Calculations on Ti substituting for Ru (site 2 of 2) in 6H-BaRuO3 (P63/mmc) (1 in 6) with MACE-MPA-0 (machine-learned potential) yield a substitutional energy of -6.72 eV.
Calculations on Pd substituting for Pt in Pt2AgSe4 (I41/amd) (1 in 8) with HSE06 (remark: doubtful: this method may have relaxed the cell to another structure than the given one) yield a DOS within ~0.4 eV of EF of 0.313 states/eV per atom.
Calculations on a (110)-oriented surface of TaRh₄Al₅ (P4/mmm) (8.3 Å film) with optB88-vdW (remark: doubtful: it includes the strain energy of another functional's geometry) yield a surface energy γ of 1.94 J m-2.
Calculations on substitutional Hg on the Cd site (site 1 of 2) in ordered Mg₀.₄Cd₀.₆Te (Cm) (1 in 9) with HSE06 yield a computed largest eigenvalue gap in the neighborhood of the Fermi level of 2.014 eV and a computed HOMO-LUMO energy gap ΔEHL of 2.014 eV. As measured, Mg0.4Cd0.6Te (alloy, F-43m) has a band gap of 2.35 eV (film, 5 K).
With r2SCAN+SOC, we obtain for Hf₆In₂N (P3̄m1) a DOS within ~0.2 eV of EF of 0.821 states/eV per atom.
With BEEF-vdW, we obtain for Ta₅VMo₄ (P4/mmm) (remark: doubtful: it includes the strain energy of another functional's geometry) a formation enthalpy of -0.14 eV per atom.
Calculations on a neutral S monovacancy (6-fold site) in BaLaAgS₃ (P2₁/m) (24-atom cell) with r2SCAN yield a maximum host-atom displacement of 0.863 Å.
Calculations on CaLaCo4P4 (P4/mmm) with HSE06 yield a DOS within ~0.2 eV of EF of 0.366 states/eV per atom, a near-EF spin polarization of 3.53 % and a maximum site-projected spin moment of 0.962 Bohr magnetons.